Computed values

Task: estimate the PBE result for Ni3IrGe2Si2 (100) [I4mm, No. 107] (11.6 Å thick film).
Answer: work function 4.74 eV

Task: estimate the PBEsol result for N_i^0 in ordered Sc0.5Al0.5N [P4/mmm, No. 123] (supercell of 32 atoms) (remark: doubtful: the moment doesn't fit the electron count, so bands are partly filled on this k-mesh).
Answer: net spin moment of the cell 0.886 μB and largest spin moment on one atom 0.117 μB

Q: What does PBEsol give for the (100) surface of NbCo2SbS2 [Pmn21] (3.6 Å film)?
A: The electron affinity is 4.60 eV.

Task: estimate the PBEsol result for V_O^0 in Ba2LaTaO6 [R-3, No. 148] (40-atom cell, μi = μi(pure element)).
Answer: defect formation energy 6.44 eV

Q: What does r2SCAN give for GaAlAs2 [Pmn21]?
A: The lattice constant a is 4.012 Å, the lattice constant b is 8.023 Å and the lattice constant c is 5.673 Å.

Task: estimate the PBE result for ordered CdS0.6Se0.4 [Cm, No. 8].
Answer: mean distance from Cd to its 4 nearest neighbours 2.613 Å

Task: estimate the PBE result for B_Si in Ti2Pt2GeSi [R3m, No. 160] (1 of 4 replaced) (remark: doubtful: it includes the strain energy of another functional's geometry).
Answer: substitution energy 3.04 eV

Q: What does PBE0@PBE give for N_O (next to 2 Ga and 2 In) in InGaO3 [R32, No. 155] (16.7% N doping) (remark: doubtful)?
A: The computed widest gap near the Fermi level is 2.079 eV.
Measurements on undoped InGaO3 (β-Ga2O3 type, C2/m) find a band gap of 3.3 eV (approximate).

Task: estimate the PBE result for V_S^0 in B1 lead sulfide (supercell of 32 atoms).
Answer: mean outward shift of the defect site's first shell of neighbours -0.052 Å and largest shift of a host atom 0.052 Å

Task: estimate the PBE result for a (11-20) film of TlPb (about 10 Å thick ({110} on the underlying cubic axes)).
Answer: density of states within about 0.2 eV of the Fermi level 0.527 states/eV per atom

Task: estimate the PBEsol result for Heusler TiAlRu2 [Fm-3m, No. 225].
Answer: lattice constant a 6.024 Å

Q: What does PBEsol+U give for strontium orthotitanate [Immm, No. 71] (biaxially strained by -0.75% in the (100) plane)?
A: The computed widest gap near the Fermi level is 2.448 eV and the computed gap between filled and empty levels is 2.448 eV.
In experiments on unstrained Sr2TiO4 (I4/mmm), the band gap is 3.52 eV (powder, 295 K, diffuse reflectance).

Task: estimate the LDA result for a neutral O interstitial in ilmenite-type ZnSnO3 [R-3] (40-atom cell, from the pure elements) (remark: doubtful: it includes the strain energy of another functional's geometry).
Answer: defect formation energy 1.15 eV

Q: What does PBEsol0 give for P_S (site 3 of 4) in HfSnS4 [P3m1, No. 156] (2.78% P doping)?
A: The computed gap between filled and empty levels is 1.419 eV, the net spin moment of the cell is 1 μB and the largest spin moment on one atom is 0.280 μB.

Task: estimate the r2SCAN result for Al_Ge (next to 4 Ge) in ordered Ge0.75Sn0.25 [P-4m2, No. 115] (4.17% Al doping).
Answer: lattice constant a 4.170 Å, lattice constant c 5.928 Å, mean distance from the doped site to its 4 nearest neighbours 2.496 Å and change in volume per atom 0.026 %

Task: estimate the r2SCAN result for ThRu2B2 [Fddd, No. 70].
Answer: volume 14.9 Å³ per atom